First-principles data

- hexagonal silver hydrogen fluoride (P6_3/mmc), +2.4% biaxial strain parallel to (0001), zero out-of-plane strain: HISS computed band gap 4.75 eV
- tetragonal Al4Ge2La2Ni (I4/mmm): HSE average DOS within approximately ±0.2 eV of the Fermi level 0.344 states/eV per atom
- hexagonal dimanganese phosphide (P6_3/mmc): PET-OMat-S (machine-learned potential) formation enthalpy -0.25 eV/atom
- rhombohedral Al4CuMnSe8 (R3m): PET-OMat-S (machine-learned potential) (remark: without LO-TO splitting) highest Γ-point phonon frequency 367 1/cm
- CuAu-ordered GaInP2 (P-4m2), +2.4% isotropic strain within the (001) plane: LDA effective mass of electrons 0.06 m0; vs experimental value: GaInP2 (alloy, F-43m): electron mass 0.092 m_e (film, optically detected cyclotron resonance)
- triclinic Cd2Hg2STe3 (P1), ε_[001] = -2%, uniaxial: HSE computed band gap 0.70 eV
- Ba2ZnO3 (P-3m1): r²SCAN computed band gap 2.49 eV
- rhombohedral F6FeRb (R-3m), in the unit cell of RbRuF6: r²SCAN nearest-neighbor distance averaged over all atoms 1.919 Å, mean Fe-site bond distance (CN = 6) 1.762 Å
- Ta3Nb3W4Mo4 (Cmmm): r²SCAN volume 16.6 Å³ per atom
- tetragonal Br4MnRb2 (I4/mmm), in the unit cell of Rb2MnCl4: rSCAN computed band gap 1.35 eV
- rock-salt ScSe (Fm-3m), -1.5% biaxial strain in the (111) plane: SevenNet-0 (machine-learned potential) strain energy 1.972 meV atom⁻¹, mean in-plane stress σ∥ (positive = tensile) -1.013 GPa
- tetragonal FeMn2Pd2Pt (P4mm), in the unit cell of Mn2FePtNi2: WC average DOS within approximately ±0.2 eV of the Fermi level 0.901 states/eV per atom, spin polarization near EF -14.15 %, maximum site-projected spin moment 3.356 μB
- orthorhombic titanium triselenide (Cmcm), in the unit cell of TiS3: GFN1-xTB (tight binding) (remark: doubtful: it relaxed to a cell whose proportions differ from the given one's by over 8%) average DOS within approximately ±0.2 eV of the Fermi level 0.254 states/eV per atom
- monoclinic MoO8WZr (Cm), ε_[010] = -1.5%, uniaxial: SevenNet-0 (machine-learned potential) strain energy 0.830 meV atom⁻¹, axial stress under uniaxial loading (tensile positive) -0.969 GPa
- tetragonal Co2Pd5Sn (I4/mmm): PBEsol+DMFT largest screened d-shell local moment in the paramagnetic phase 1.900 μB, maximum instantaneous local moment of a d shell 1.991 μB
- monoclinic Ba3CaLa2N4 (Pm): r²SCAN volume 26.3 Å³ per atom
- orthorhombic Mo4NbRu (Cmmm): HISS volume 15.3 Å³ per atom
- monoclinic BWO (C2/m), -2% isotropic strain within the (100) plane: r²SCAN volume 13.6 Å³ per atom; vs experimental value: unstrained Bi2WO6 (C2/m): volume 14.40 Å³/atom (diffraction)
- tetragonal Cs2N4TiW (I-4): r2SCAN+SOC computed lowest direct bandgap 1.854 eV
- triclinic C6F8O4 (P-1), pressurized to 6 GPa: r2SCAN+D3(BJ) volume 9.4 Å³ per atom
- orthorhombic C3H20N4S10 (Fmm2): r2SCAN+D3(BJ) computed lowest direct bandgap 1.759 eV
- trigonal Cd2PbSe2Te (P3m1), in the unit cell of PbMg2Se2Te: HSE (remark: doubtful) computed band gap 0.22 eV
- monoclinic PdPt5S12 (C2/m): r2SCAN+D3(BJ) shortest Pd nearest-neighbour distance 2.389 Å, maximum first-shell bond length around palladium 2.389 Å
- orthorhombic Al2AsGa2N2P (Amm2), Amm2-type order, 50% pairs of dissimilar atoms: GGA-PBEsol average DOS within approximately ±0.4 eV of the Fermi level 0.100 states/eV per atom, relative energy E_rel (reference: Cm ordering) 1.767 meV atom⁻¹
- orthorhombic Co6FePd (Cmmm): GGA-PBEsol longitudinal sound speed in the polycrystalline material 6.098 km s⁻¹, polycrystalline transverse sound velocity 3.199 km s⁻¹, elastic-constant Debye temperature TD 477.2 K
- BiSb3SeTe5, nanosheet: r²SCAN effective mass of electrons 0.12 m0
- tetragonal Mn2Mo3Ni3Pt2 (P4/mmm), in the unit cell of Mn2Fe3Pt2Ni3: r²SCAN (remark: doubtful) C13 277.2 GPa, C33 352.1 GPa, C44 176.6 GPa, maximum site-projected spin moment 3.779 μB, polycrystalline Poisson's ratio ν (Hill average) 0.345, longitudinal sound speed in the polycrystalline material 5.835 km s⁻¹
- tetragonal Li2MgS4Sn (I-42m): r2SCAN-L (remark: doubtful) hole effective mass mh* harmonically averaged over directions 0.818 m0
- cubic Au4NiY (F-43m), in the unit cell of YPdAu4: HSE average DOS within approximately ±0.2 eV of the Fermi level 0.541 states/eV per atom
- tetragonal AlInPt (P4/nmm): rev-vdW-DF2 volume 19.9 Å³ per atom
- hexagonal Au3In3Pd2 (P-62m): GGA-PBEsol average DOS within approximately ±0.2 eV of the Fermi level 0.209 states/eV per atom
- rhombohedral Al4Co2IrNi (R-3m): LDA net magnetic moment μ 0.10 Bohr magnetons per atom